| crystal | space group | system | theory | calculated band gap [eV] | measured |
|---|---|---|---|---|---|
| MoNb | Pm-3m | (110) surface, slab thickness = 6.8 Å | RPBE | 0.00 | - |
| GaIn2P2As | Imm2 | - | GLLB-SC | 0.94 | - |
| TiGeO4 | Cmmm | - | HSE06 | 2.82 | - |
| Cu2WS4 | P-42m | sheet, 1 layer | HSE06 | 2.52 | bulk Cu2WS4 (I-42m): band gap = 2.1 eV (powder, diffuse reflectance) |
| arsenic selenide | C2/m | ultrathin sheet, 2L | HSE06 | 1.22 | bulk As2Se3 (amorphous): optical gap = 1.77 eV |
| chalcopyrite magnesium silicon arsenide | - | (110) surface, slab thickness = 12.6 Å | PBEsol | 0.94 | bulk MgSiAs2 (I-42d): band gap = 1.83 eV |
| HgSnS2 | R3m | - | rev-vdW-DF2 | 0.37 | - |
| Ga2AlSbAs2 | Imm2 | (100) surface, 8.3 Å film | PBEsol | 0.69 | - |
| pyrite-type titania | Pa-3 | - | LDA | 1.37 | TiO2 (phase not stated): band gap = 3.05 eV (above 800 K) |
| TiZrSrBaO6 | F-43m | - | PBEsol | 2.31 | - |
| SnGeO4 | Cmmm | (010) surface, slab thickness = 13.3 Å | HSE06@PBE | 2.25 | - |
| magnesium germanium nitride | P3m1 | (11-20) surface, slab thickness = 9.7 Å | GLLB-SC | 2.04 | MgGeN2 (Pna21): band gap = 4.28 eV (film, optical transmittance) |
| nickel monosilicide | - | (001) surface slab, around 14 angstroms thick, outermost nickel swapped out for cobalt | PBE+rVV10L | 0.00 | - |
| MgCdTe2 | P3m1 | (11-20) surface, slab thickness = 7.0 Å | HSE06@PBE | 2.79 | - |
| MgZnSSe | P3m1 | (11-20) surface, 4.0 Å film | PBE | 3.10 | - |
| WSSe | P-3m1 | ultrathin sheet, 2L | r2SCAN+D3(BJ) | 1.30 | WSSe (P3m1): optical gap = 1.9 eV (film, 1 layer, 0 K, photoluminescence) |
| GeSb2Te4 | R3m | - | HSE06 | 0.38 | - |
| rock-salt CaO | Fm-3m | (110) surface, 3.4 Å film | HSE06@PBE | 3.72 | bulk CaO (Fm-3m): band gap = 6.9 eV (direct, optical) |
| hafnia | P4_2/nmc | - | PBEsol | 4.63 | HfO2 (P21/c): band gap = 5.9 eV |
| ZnMg3Se3Te | P1 | - | HSE06@PBE | 2.71 | - |
| InBP2 | P3m1 | - | LDA | 0.00 | - |
| SiGe | C2/m | - | HSE06@PBE | 1.06 | Si0.5Ge0.5 (alloy, amorphous): optical gap = 1.43 eV (film, hydrogenated a-Si,Ge:H, about 50 at.% Ge, magnetron sputtered, Tauc plot) |
| Mg3CdO4 | Amm2 | - | PBEsol | 1.71 | - |
| palladium diphosphide | C2/c | - | r2SCAN | 0.57 | band gap = 0.65 eV |